- PdCa$_{6}$Sb$_{2}$ (P$\bar{6}$2m, hexagonal), antimony-site tin (Sn$_{Sb}$), 25% Sn-doped: HSE06 density of states within about 0.4 eV of the Fermi level 0.514 states/eV per atom
- Mg3Y2Sc (P4/mmm), (110) surface, 10.4 Å film: GGA-PBEsol surface energy 1.1 J/m²
- GaHf$_{4}$Si (I422, tetragonal): PET-MAD-S 1.6 (machine-learned potential) volume 19 Å³ per atom
- AgCa (Pm$\bar{3}$m, cubic): HSE06 volume 26 Å³ per atom; vs experiment: AgCa (Cmcm): volume 27.22 Å³/atom (diffraction)
- ZnRh$_{4}$Zr$_{2}$Sc (R$\bar{3}$m, rhombohedral), zinc-site mercury (Hg$_{Zn}$), sublattice concentration 1/4: r²SCAN substitution energy 0.7 eV
- Pd$_{5}$Fe$_{3}$ (Cmmm, orthorhombic), neutral antisite palladium on the iron sublattice (Pd$_{Fe}$) (next to 2 Fe and 10 Pd), 32-atom simulation cell, Fe-rich chemical potentials: r²SCAN formation energy 0.2 eV
- ZnFrI$_{3}$ (Cmc2$_{1}$, orthorhombic), (0 1 0) surface, slab thickness = 14.7 Å: HSE06 ionization energy 6.6 eV
- Rb2Ag2GeS4 (C2/c), Cd substituting for Ag (site 1 of 2), 1 in 8: r²SCAN lattice constant a 7.578 Å, lattice constant b 22.66 Å, lattice constant c 6.225 Å, mean distance from the doped site to its 2 nearest neighbours 2.469 Å, change in volume per atom 0.395 %
- ordered In$_{0.4}$Ga$_{0.4}$Al$_{0.2}$Sb (I$\bar{4}$m2, tetragonal), gallium-site silicon (Si$_{Ga}$), sublattice concentration 1/6: LDA (remark: doubtful: it includes the strain energy of another functional's geometry) substitution energy 1.3 eV
- ordered BaSe$_{0.25}$Te$_{0.75}$ (Pmmm, orthorhombic), neutral barium vacancy (V$_{Ba}$) (site 3 of 3), supercell size: 32 atoms: LDA largest spin moment on one atom 0.002 μB
- ZnSiSbAs (I2$_{1}$2$_{1}$2$_{1}$, orthorhombic): PET-OMAD-S (machine-learned potential) formation energy 0.0 eV per atom
- Ag$_{5}$Au (P4/mmm, tetragonal), (1 1 0) surface, slab thickness = 8.2 Å: HISS (remark: doubtful: it includes the strain energy of another functional's geometry) surface energy 0.9 J/m²
- Ba2WO5 (Pnma), Mo substituting for W, 1 in 4: GGA-PBEsol substitution energy 0.9 eV
- SrAuAg2 (R3m), (11-20) surface, 7.0 Å film: GGA-PBEsol (remark: doubtful) work function 3.8 eV
- Pt$_{7}$Ti (I4/mmm, tetragonal), (1 0 0) surface, slab thickness = 5.8 Å: GGA-PBEsol surface energy 2.4 J/m²
- Ti$_{4}$C$_{3}$S (P6$_{3}$/mmc, hexagonal), carbon-site nitrogen (N$_{C}$) (site 2 of 2), 16.7% N-doped: HSE06 density of states within about 0.4 eV of the Fermi level 0.267 states/eV per atom
- Au$_{2}$Sc$_{3}$Mg (P4/mmm, tetragonal), (1 1 0) surface, slab thickness = 9.7 Å: HSE06 calculated band gap 0.0 eV
- TbB$_{12}$ (Fm$\bar{3}$m, cubic), (0 0 1) surface, slab thickness = 7.4 Å: HISS (remark: doubtful: differences from other cells or methods may come from unequal k-meshes, smearings or other settings) spin polarisation near the Fermi level 32.94 %
- NbPtGe (Pnma): GGA-PBEsol volume 16 Å³ per atom
- Ca2Cu2Sn (C2/c), (010) surface, 11.2 Å film: LDA density of states within about 0.4 eV of the Fermi level 0.449 states/eV per atom
- CaSb$_{2}$O$_{4}$ (C2/m, monoclinic), freestanding sheet, 2-layer stack: LDA electron effective mass 0.62 electron masses
- cubic Laves phase Cr$_{2}$Nb, chromium-site sodium (Na$_{Cr}$), sublattice concentration 1/16: GGA-PBEsol substitution energy 4.5 eV
- CaBaSi (Pnma, orthorhombic), (1 0 0) surface, slab thickness = 16.9 Å: HSE06 electron affinity 3.6 eV
- CaPS$_{3}$, phosphorus-site carbon (C$_{P}$) in a sheet, sublattice concentration 1/6: N12-SX (remark: doubtful: the cell's symmetry or starting geometry may have kept it from a lower structure) calculated widest gap near the Fermi level 2.649 eV, calculated gap between filled and empty levels 0.993 eV, largest spin moment on one atom 0.201 μB
- Cu$_{2}$GeSe$_{3}$ (Cmc2$_{1}$, orthorhombic): HSE06 volume 22 Å³ per atom; vs experiment: Cu2GeSe3 (Cc): volume 21.48 Å³/atom (293 K, diffraction)
- TiV5 (C2/m), Hf substituting for Ti, 1 in 4: r²SCAN lattice constant a 4.360 Å, lattice constant b 12.77 Å, lattice constant c 3.039 Å, mean distance from the doped site to its 14 nearest neighbours 2.893 Å, change in volume per atom 1.545 %
- ZnCu$_{3}$Ca$_{2}$ (P6$_{3}$/mmc, hexagonal), (10$\bar{1}$0) surface, slab thickness = 13.8 Å: r²SCAN density of states within about 0.2 eV of the Fermi level 0.533 states/eV per atom
- LaCu6Si2 (P4/mmm): GGA-PBEsol density of states within about 0.4 eV of the Fermi level 0.361 states/eV per atom
- RhHfSi (Pnma, orthorhombic), (1 0 0) surface, slab thickness = 12.9 Å: MS0 density of states within about 0.2 eV of the Fermi level 0.542 states/eV per atom
- Al7P2As5 (I-4m2), neutral Al vacancy (site 1 of 4), 70-atom cell: r²SCAN calculated widest gap near the Fermi level 1.084 eV, calculated gap between filled and empty levels 0.370 eV
- Pd$_{3}$Y$_{4}$Ge (Pmm2, orthorhombic), neutral hydrogen in an interstitial position (H$_{i}$), supercell size: 32 atoms: MS1 density of states within about 0.4 eV of the Fermi level 0.624 states/eV per atom
- AgHgSI (P212121), (010) surface, 3.8 Å film: r²SCAN surface energy 0.1 J/m²